Formula & Symmetry & System & Functional & Remark & Volume [Å³ per atom] & measured \\
\hline
Ga2AlAs3 & Imm2, orthorhombic & biaxially strained by -1.6% in the (001) plane & GFN1-xTB (tight binding) & - & 22.8 & - \\
ThFe2 & Fd-3m & no spin & DFT (LDA) & - & 14.8 & ThFe2 (I4/mmm): volume = 26.69 Å³/atom (diffraction) \\
SiO2 & P6222 & +2.4% biaxial strain in the (0001) plane & Tersoff (force field) & - & 14.5 & unstrained SiO2 (P6222): volume = 13.23 Å³/atom (diffraction) \\
tetragonal perovskite BaTiO3 & - & -1% uniaxial strain parallel to [001] & rigid-ion Morse (force field) & doubtful & 12.8 & unstrained BaTiO3 (P4mm): volume = 12.86 Å³/atom (diffraction) \\
MgCd2Te3 & Imm2, orthorhombic & - & SevenNet-l3i5 (machine-learned potential) & - & 35.7 & - \\
InGaAl2N4 & P-42m, tetragonal & - & SevenNet-0 (machine-learned potential) & - & 12.2 & - \\
NbTiGe2Si2 & F222 & - & MACE-MPA-0 (machine-learned potential) & - & 15.3 & - \\
Hf3GeO8 & P2/m, monoclinic & - & MACE-MPA-0 (machine-learned potential) & - & 12.0 & - \\
bcc Fe & Im-3m & - & LAK & - & 12.6 & volume = 11.77 Å³/atom (300 K, diffraction) \\
Sn2Sb2Se5 & Cm, monoclinic & biaxially strained by +0.8% in the (001) plane & DFT-PBEsol & - & 27.7 & - \\
Sr2GaTaO6 & I4/m, tetragonal & - & DFT-PBEsol & - & 12.2 & volume = 12.27 Å³/atom (298 K, diffraction) \\
cubic SrF2 & Fm-3m, cubic & - & WC & - & 15.8 & volume = 16.26 Å³/atom (diffraction) \\